Calculated properties

Calculations on TaZrSe4 (space group P-3m1) with PBE+D3(BJ) (remark: doubtful) yield a unit cell dimension c of 25.23 angstrom. With GGA-PBEsol, we obtain for rhombohedral N5Sc3Y2 (space group R-3m) (-1.5% biaxial strain in the (10-10) plane) a unit cell dimension c of 39.48 angstrom, a density ρ of 5.235 g/cm³, a mean distance to the closest neighbouring atom of 2.270 angstrom, a minimum first-shell coordination distance d_min of N of 2.249 angstrom, a distance from nitrogen to the furthest atom in its first coordination sphere of 2.367 angstrom and an εzz (z normal to the (10-10) plane) of 0.801 %. Calculations on tetragonal HgMg2O4Zn (space group P4/mmm) (+1% biaxial strain in the (100) plane) with r²SCAN yield a unit cell dimension c of 4.510 angstrom, a density ρ of 6.963 g/cm³, a mean distance to the closest neighbouring atom of 2.211 angstrom, a minimum first-shell coordination distance d_min of Mg of 2.211 angstrom, a distance from magnesium to the furthest atom in its first coordination sphere of 2.263 angstrom and an εzz (z normal to the (100) plane) of -1.281 %. Calculations on chalcopyrite copper gallium sulfide (space group I-42d) (-1.2% biaxial strain in the (100) plane) with r²SCAN yield a unit cell dimension c of 10.38 angstrom, a density ρ of 4.452 g/cm³, a mean distance to the closest neighbouring atom of 2.287 angstrom, a minimum first-shell coordination distance d_min of S of 2.286 angstrom, a distance from sulfur to the furthest atom in its first coordination sphere of 2.288 angstrom and an εzz (z normal to the (100) plane) of 1.428 %. When unstrained CuGaS2 (chalcopyrite, I-42d) is measured, the density is 4.35 g/cm³. When unstrained CuGaS2 (tetragonal, I-42d) is measured, a = 5.36, c = 10.49 Å. Calculations on rhombohedral CPbSnTe (space group R3m) with rVV10 (remark: doubtful) yield a unit cell dimension c of 25.49 angstrom. Calculations on tetragonal AgAs2BaRh (space group I-4m2) (+3% biaxial strain in the (001) plane) with GGA-PBE (remark: doubtful) yield a unit cell dimension c of 11.06 angstrom. With GGA-PBE, we obtain for tetragonal Cu2MgSe2 (space group P-4m2) (+1% uniaxial strain along [100]) a unit cell dimension c of 5.329 angstrom, a density ρ of 5.057 g/cm³, a mean distance to the closest neighbouring atom of 2.546 angstrom, a minimum first-shell coordination distance d_min of Se of 2.516 angstrom, a distance from selenium to the furthest atom in its first coordination sphere of 2.616 angstrom and a mean strain normal to the load axis of -0.349 %. Calculations on tetragonal CaClMoS2 (space group I-4m2) (+1.5% uniaxial strain along [100]) with DFT-LDA yield a unit cell dimension c of 15.54 angstrom, a density ρ of 3.416 g/cm³, a mean distance to the closest neighbouring atom of 2.437 angstrom, a minimum first-shell coordination distance d_min of S of 2.259 angstrom, a distance from sulfur to the furthest atom in its first coordination sphere of 2.269 angstrom and a mean strain normal to the load axis of -0.430 %. Calculations on MnTe (space group P63/mmc) (-1% biaxial strain in the (0001) plane) with GGA-PBEsol (remark: doubtful) yield a unit cell dimension c of 6.237 angstrom. In experiments on unstrained MnTe (NiAs type (B8), P63/mmc), a = 4.13, c = 6.71 Å. With GGA-PBEsol, we obtain for Fe5Co2MnNi2 (space group P4/mmm) (-2% uniaxial strain along [100]) a unit cell dimension c of 13.47 angstrom, a density ρ of 8.650 g/cm³, a mean distance to the closest neighbouring atom of 2.416 angstrom, a minimum first-shell coordination distance d_min of Mn of 2.423 angstrom, a distance from manganese to the furthest atom in its first coordination sphere of 2.905 angstrom and a mean strain normal to the load axis of 0.959 %. Calculations on tetragonal lutetium tantalate (space group P-4m2) (at 3 GPa) with GGA-PBEsol (remark: doubtful) yield a unit cell dimension c of 5.189 angstrom, a mean distance to the closest neighbouring atom of 2.065 angstrom and a distance from oxygen to the furthest atom in its first coordination sphere of 2.522 angstrom. Calculations on tetragonal FeN2V (space group P-4m2) (-1% uniaxial strain along [100]) with GGA-PBEsol yield a unit cell dimension c of 4.226 angstrom, a density ρ of 5.707 g/cm³, a mean distance to the closest neighbouring atom of 1.843 angstrom, a minimum first-shell coordination distance d_min of N of 1.831 angstrom, a distance from nitrogen to the furthest atom in its first coordination sphere of 1.876 angstrom and a mean strain normal to the load axis of 0.406 %. Calculations on NiAs-type chromium antimonide (space group P63/mmc) (+1% uniaxial strain along [11-20]) with GGA-PBE yield a unit cell dimension c of 5.868 angstrom, a density ρ of 6.979 g/cm³, a mean distance to the closest neighbouring atom of 2.749 angstrom, a minimum first-shell coordination distance d_min of Cr of 2.749 angstrom, a distance from chromium to the furthest atom in its first coordination sphere of 2.934 angstrom and a mean strain normal to the load axis of -0.311 %. In experiments on unstrained CrSb (NiAs type, P63/mmc), a = 4.11, c = 5.47 Å (composition may deviate from nominal). In experiments on unstrained CrSb (P63/mmc), the density is 7.11 g/cm³. With GGA-PBEsol, we obtain for CdFeO2 (space group P4/mmm) (at 1.5 GPa) (remark: doubtful) a unit cell dimension c of 3.074 angstrom. With GGA-PBE, we obtain for SiO2 (space group I41/amd) (-0.8% uniaxial strain along [100]) a unit cell dimension c of 8.558 angstrom, a density ρ of 3.779 g/cm³, a mean distance to the closest neighbouring atom of 1.775 angstrom, a minimum first-shell coordination distance d_min of Si of 1.772 angstrom, a distance from silicon to the furthest atom in its first coordination sphere of 1.801 angstrom and a mean strain normal to the load axis of 0.198 %. In the lab, unstrained SiO2 (amorphous, fused quartz fiber) shows a density of 2.2 g/cm³. With DFT-LDA, we obtain for GaBPSb (space group P3m1) (+1.6% biaxial strain in the (10-10) plane) a unit cell dimension c of 6.324 angstrom, a density ρ of 5.070 g/cm³, a mean distance to the closest neighbouring atom of 2.147 angstrom, a minimum first-shell coordination distance d_min of Sb of 2.288 angstrom, a distance from antimony to the furthest atom in its first coordination sphere of 2.306 angstrom and an εzz (z normal to the (10-10) plane) of -0.610 %. With GGA-PBE, we obtain for tetragonal O6TeW (space group P4/mmm) (remark: doubtful) a unit cell dimension c of 7.645 angstrom. With GGA-PBE, we obtain for rhombohedral Li2NbO6Ta (space group R-3) (-1% biaxial strain in the (10-10) plane) a unit cell dimension c of 13.71 angstrom, a density ρ of 5.951 g/cm³, a mean distance to the closest neighbouring atom of 1.985 angstrom, a minimum first-shell coordination distance d_min of O of 1.983 angstrom, a distance from oxygen to the furthest atom in its first coordination sphere of 2.001 angstrom and an εzz (z normal to the (10-10) plane) of 0.643 %. With GGA-PBEsol, we obtain for tetragonal C5HfNbTa3 (space group I4mm) (-1.5% biaxial strain in the (100) plane) a unit cell dimension c of 22.01 angstrom, a density ρ of 13.25 g/cm³, a mean distance to the closest neighbouring atom of 2.190 angstrom, a minimum first-shell coordination distance d_min of Ta of 2.170 angstrom, a distance from tantalum to the furthest atom in its first coordination sphere of 2.232 angstrom and an εzz (z normal to the (100) plane) of 0.942 %. With r²SCAN+D3(BJ), we obtain for tetragonal water (space group P42nm) (+1.2% uniaxial strain along [001]) a unit cell dimension c of 3.195 angstrom, a density ρ of 1.685 g/cm³, a mean distance to the closest neighbouring atom of 0.984 angstrom, a minimum first-shell coordination distance d_min of H of 0.984 angstrom, a distance from hydrogen to the furthest atom in its first coordination sphere of 0.984 angstrom and a mean strain normal to the load axis of -0.466 %. Measurements on unstrained H2O (ice, P63/mmc) find a density of 0.917 g/cm³ (269 K). With GGA-PBE, we obtain for tetragonal CuN2RbSc (space group P-4m2) (+2% uniaxial strain along [100]) a unit cell dimension c of 6.409 angstrom, a density ρ of 3.825 g/cm³, a mean distance to the closest neighbouring atom of 2.262 angstrom, a minimum first-shell coordination distance d_min of N of 2.050 angstrom, a distance from nitrogen to the furthest atom in its first coordination sphere of 2.167 angstrom and a mean strain normal to the load axis of -0.751 %. With GGA-PBE, we obtain for tetragonal CuMnP (space group P4/nmm) (+2.4% uniaxial strain along [100]) a unit cell dimension c of 6.143 angstrom, a density ρ of 6.527 g/cm³, a mean distance to the closest neighbouring atom of 2.307 angstrom, a minimum first-shell coordination distance d_min of Mn of 2.249 angstrom, a distance from manganese to the furthest atom in its first coordination sphere of 2.249 angstrom and a mean strain normal to the load axis of -0.519 %. With GGA-PBE, we obtain for NbNiAl2 (space group I-4m2) (+2% uniaxial strain along [100]) a unit cell dimension c of 8.189 angstrom, a density ρ of 5.738 g/cm³, a mean distance to the closest neighbouring atom of 2.697 angstrom, a minimum first-shell coordination distance d_min of Ni of 2.696 angstrom, a distance from nickel to the furthest atom in its first coordination sphere of 2.850 angstrom and a mean strain normal to the load axis of -0.845 %. Calculations on trigonal AsAuISb (space group P3m1) (at 2 GPa) with GGA-PBE (remark: doubtful) yield a unit cell dimension c of 22.23 angstrom. With GGA-PBE, we obtain for rhombohedral AlIn3O6 (space group R3) (-2.4% biaxial strain in the (11-20) plane) a unit cell dimension c of 13.92 angstrom, a density ρ of 6.676 g/cm³, a mean distance to the closest neighbouring atom of 1.993 angstrom, a minimum first-shell coordination distance d_min of O of 1.899 angstrom, a distance from oxygen to the furthest atom in its first coordination sphere of 2.329 angstrom and an εzz (z normal to the (11-20) plane) of 1.970 %. Calculations on hexagonal La2SSe2 (space group P-6m2) (-1% biaxial strain in the (10-10) plane) with GGA-PBE yield a unit cell dimension c of 9.343 angstrom, a density ρ of 4.468 g/cm³, a mean distance to the closest neighbouring atom of 2.908 angstrom, a minimum first-shell coordination distance d_min of La of 2.676 angstrom, a distance from lanthanum to the furthest atom in its first coordination sphere of 3.158 angstrom and an εzz (z normal to the (10-10) plane) of 1.036 %. With GGA-PBEsol, we obtain for MnZnTe2 (space group P-3m1) (remark: doubtful) a unit cell dimension c of 6.434 angstrom. With GGA-PBE, we obtain for L10 AgAu (-0.5% biaxial strain in the (100) plane) a unit cell dimension c of 4.190 angstrom, a density ρ of 14.27 g/cm³, a mean distance to the closest neighbouring atom of 2.896 angstrom, a minimum first-shell coordination distance d_min of Ag of 2.896 angstrom, a distance from silver to the furthest atom in its first coordination sphere of 2.936 angstrom and an εzz (z normal to the (100) plane) of 0.466 %. With GGA-PBEsol, we obtain for rhombohedral Ge7Si3 (space group R3m) (-1% uniaxial strain along [11-20]) a unit cell dimension c of 48.47 angstrom, a density ρ of 4.528 g/cm³, a mean distance to the closest neighbouring atom of 2.405 angstrom, a minimum first-shell coordination distance d_min of Ge of 2.394 angstrom, a distance from germanium to the furthest atom in its first coordination sphere of 2.456 angstrom and a mean strain normal to the load axis of 0.193 %. Calculations on rhombohedral AgMo6S8 (space group R-3) (-0.75% uniaxial strain along [1-100]) with GGA-PBE yield a unit cell dimension c of 10.84 angstrom, a density ρ of 5.650 g/cm³, a mean distance to the closest neighbouring atom of 2.424 angstrom, a minimum first-shell coordination distance d_min of S of 2.412 angstrom, a distance from sulfur to the furthest atom in its first coordination sphere of 2.477 angstrom and a mean strain normal to the load axis of 0.222 %. In experiments on unstrained AgMo6S8 (R-3), a = 9.31, c = 10.82 Å (powder, diffraction). With GGA-PBEsol, we obtain for tetragonal N2Sr2Zn (space group I4/mmm) (-2% biaxial strain in the (100) plane) a unit cell dimension c of 12.46 angstrom, a density ρ of 4.931 g/cm³, a mean distance to the closest neighbouring atom of 2.070 angstrom, a minimum first-shell coordination distance d_min of Zn of 1.808 angstrom, a distance from zinc to the furthest atom in its first coordination sphere of 1.808 angstrom and an εzz (z normal to the (100) plane) of 1.227 %. Experiment gives unstrained N2Sr2Zn (I4/mmm) a = 3.857, c = 12.935 Å (diffraction). Calculations on BaAgAs (space group P63/mmc) (-3% biaxial strain in the (10-10) plane) with r²SCAN yield a unit cell dimension c of 8.732 angstrom, a density ρ of 6.657 g/cm³, a mean distance to the closest neighbouring atom of 2.891 angstrom, a minimum first-shell coordination distance d_min of Ba of 3.408 angstrom, a distance from barium to the furthest atom in its first coordination sphere of 3.493 angstrom and an εzz (z normal to the (10-10) plane) of 1.734 %. When unstrained BaAgAs (P63/mmc) is measured, a = 4.607, c = 8.915 Å (powder XRD).